LaScAl2O6 (P-3m1) (+1.5% uniaxial strain along [11-20]) was studied in GW (G₀W₀@r2SCAN), where its theoretical lowest direct bandgap equals 5.646 eV and its median photon energy of the optical transitions equals 11.30 eV. CoPd3 (#139) was studied in DFT-PBEsol, where its ρ equals 11.47 g/cm³, its mean NN distance equals 2.679 Å, its a equals 3.789 Å, its c-axis lattice parameter equals 7.628 Å and its ⟨d⟩ from the Pd site to its 12 NNs equals 2.685 Å. BaMgS2 (#59) was studied in TASK, where its theoretical lowest direct bandgap equals 3.740 eV. Cr3Ir (#71) was studied in TM (remark: doubtful: it includes the strain energy of another functional's geometry), where its E_f equals 0.07 eV atom⁻¹. CoFe5GeMn (#10) was studied in hybrid DFT (HSE06), where its magnetization M equals 2.48 Bohr magnetons per atom. C8H6S2 (#14) (-1.5% uniaxial strain parallel to [001]) was studied in DFT (LDA), where its theoretical energy gap equals 2.69 eV. Cu2TiSe2Te (Imm2) (-3% biaxial strain in the (001) plane) was studied in mBJ, where its effective mass of electrons equals 1.06 mₑ. Within BEEF-vdW, B2Co4Nb (#65) (spin-unpolarized) (remark: doubtful: it includes the strain energy of another functional's geometry) is found to have an E − E(FM start) of 20.94 meV per Co atom. Within PET-OMAD-S (machine-learned potential), Al3Ga2InN6 (#1) is found to have a volume of 11.5 Å3/atom. CuGeNi6 (#187) was studied in MACE-MPA-0 (machine-learned potential), where its volume equals 11.2 Å3/atom. Within DFT-PBEsol, rock-salt cadmium telluride (#225) (under biaxial strain of +0.75% in the (111) plane) is found to have a volume of 27.0 Å3/atom. When unstrained CdTe (F-43m) is measured, the volume is 34.01 Å³/atom (diffraction). Within DFT-PBEsol, Al2As3In4Sb3 (#115) ((001) plane strained biaxially by +2.4%, remaining dimensions unchanged) is found to have a 589 nm reflectivity of 39.77 %, a refractive index at 589 nm of 3.858, a refractive index at 193 nm of 0.768 and a k at 193 nm of 2.093.